B4P2AsSb (#115)
functional: GGA-PBEsol
ΔEf: -0.05 eV/atom

SrO2 (Immm)
functional: r²SCAN
total (electronic + ionic) dielectric constant: 8.6

ZrNb3C3 (#160), at 3 gigapascals
functional: GGA-PBEsol
mean atomic volume: 12.5 Å3/atom

CaPtCu2 (#160), fixed CaNiCu2 cell
functional: GGA-PBEsol
density of states N(E) averaged over approximately EF ± 0.2 eV: 0.389 states/eV per atom
average Fermi velocity: 5.898 10⁵ m/s

silicon diselenide (#122), (001) plane strained biaxially by +1.2%
functional: OFR2
mean atomic volume: 25.9 Å3/atom
expt.: unstrained SiSe2 (Ibam): volume = 28.25 Å³/atom (diffraction)

Ga7N3SbAs3 (R3)
functional: HSE
ρ: 5.894 g/cm3
mean NN distance: 2.151 angstrom
cell parameter a: 9.714 angstrom
unit cell dimension c: 9.067 angstrom
mean separation ⟨d⟩ between arsenic and its 4 closest neighbors: 2.445 angstrom
mean separation ⟨d⟩ between antimony and its 4 closest neighbors: 2.562 angstrom

PtPdNi4 (#216), fixed MnPdNi4 cell
functional: GGA-PBEsol
net spin moment: 0.51 μ_B/atom

K2IBr3 (C2/m)
functional: GGA-PBEsol
⟨dNN⟩ for Br: 2.917 angstrom
⟨dNN⟩ for I: 2.702 angstrom

alpha-Sn (Fd-3m)
functional: LAK
density of states N(E) averaged over approximately EF ± 0.4 eV: 0.073 states/eV per atom

Heusler TaCo2Al, -2.25% [110] uniaxial strain, lateral dimensions fixed
functional: EAM (force field)
energy relative to the unstrained structure: 4.495 meV/atom
σ_uniaxial (tensile > 0): -4.819 GPa

Ac4N2O3 (C2/m)
functional: r²SCAN
total (electronic + ionic) dielectric constant: 28.2

copper selenophosphate (#215), (001) plane strained biaxially by -0.5%
functional: SevenNet-l3i5 (machine-learned potential)
energy relative to the unstrained structure: 0.171 meV/atom
mean biaxial stress (tension positive): -0.264 GPa

Zr2PdNi3Al2 (P3m1)
functional: HSE
density of states N(E) averaged over approximately EF ± 0.2 eV: 0.533 states/eV per atom

Ti2PtAgAl2 (P-6m2)
functional: GGA-PBEsol
cell parameter a: 4.425 angstrom
unit cell dimension c: 5.484 angstrom
ρ: 8.084 g/cm3
mean NN distance: 2.595 angstrom

AuCdCuZn (#216)
functional: GGA-PBEsol
mean atomic volume: 15.3 Å3/atom

InGa5Te3Se3 (Cm)
functional: r2SCAN+D3(BJ)+SOC
reciprocal of the direction-averaged inverse hole effective mass: 0.399 m₀

ScIn2AlN4 (#82)
functional: GGA-PBEsol
remark: without LO-TO splitting
maximum zone-center phonon frequency (no LO-TO splitting): 651 cm⁻¹

CdI2-type hafnium diselenide, at 2 gigapascals
functional: rev-vdW-DF2
remark: without LO-TO splitting
maximum zone-center phonon frequency (no LO-TO splitting): 221 cm⁻¹

Ba2MgCrO6 (#225)
functional: GGA-PBEsol
incompressibility: 137 GPa

InGa3As2SbP (#6)
functional: GGA-PBEsol
ΔEf: -0.20 eV/atom

Zr3ZnIn2 (#123)
functional: HSE03
computed VBM–CBM gap: 0.00 eV

Ti2PdAu (#225)
functional: HSE12s
density of states N(E) averaged over approximately EF ± 0.2 eV: 1.131 states/eV per atom
average Fermi velocity: 3.463 10⁵ m/s

Bi4S3 (#166)
functional: r2SCAN+D3(BJ)
remark: without LO-TO splitting
maximum zone-center phonon frequency (no LO-TO splitting): 249 cm⁻¹

AlB3N3Sb (R3m)
functional: MACE-MPA-0 (machine-learned potential)
incompressibility: 211 GPa